Calculated properties

r2SCAN predicts that Sc4PtZnAlGa [R3m, no. 160] has a mean atomic volume of 18.7 Å3/atom.
PBEsol gives Li2YScTe4 [P-1, no. 2] a mean atomic volume of 26.0 Å3/atom.
EAM (force field) predicts that Ta3Mo4 [I4mm, no. 107] has a mean atomic volume of 16.5 Å3/atom.
HSE06+D3 gives Br [Cmce] (at 2 GPa) a mean atomic volume of 29.4 Å3/atom. Measurements on Br (Cmce) at ambient pressure find a volume of 32.99 Å³/atom (170 K, diffraction).
MACE-MPA-0 (machine-learned potential) predicts that In2O3 [Cmc2_1, no. 36] has a mean atomic volume of 20.4 Å3/atom. Measurements on In2O3 (R-3c) find a volume of 12.61 Å³/atom (diffraction).
PBEsol gives TaMoW6 [Cmmm] a mean atomic volume of 15.8 Å3/atom.
GFN1-xTB (tight binding) gives B1 InAs (at a pressure of 4 GPa) a mean atomic volume of 18.7 Å3/atom. As measured, InAs (F-43m) at ambient pressure has a volume of 27.79 Å³/atom (diffraction).
LDA predicts that CoPd3 [P4/nmm] has a mean atomic volume of 13.2 Å3/atom.
PBEsol gives zinc-blende BeS [F-43m] (-0.75% biaxial strain in the (111) plane) a mean atomic volume of 14.0 Å3/atom.
r2SCAN predicts that LiAgCu4Ga2S8 [Amm2, no. 38] has a mean atomic volume of 18.9 Å3/atom.
PET-MAD-S 1.6 (machine-learned potential) gives Sr4N2FI [R-3m, no. 166] a mean atomic volume of 22.9 Å3/atom.
PBEsol predicts that Mo2Ag2CoAl3 [P4mm] has a mean atomic volume of 14.8 Å3/atom.
rev-vdW-DF2 gives 2H-WSSe a mean atomic volume of 18.9 Å3/atom.
LDA gives AgCu3Al3 [R3m, no. 160] a mean atomic volume of 13.4 Å3/atom.
PBEsol predicts that Co3Ir [P3m1] has a mean atomic volume of 11.6 Å3/atom.
r2SCAN gives Fe2CoAlC [P4/mmm] (remark: doubtful) a mean atomic volume of 10.8 Å3/atom.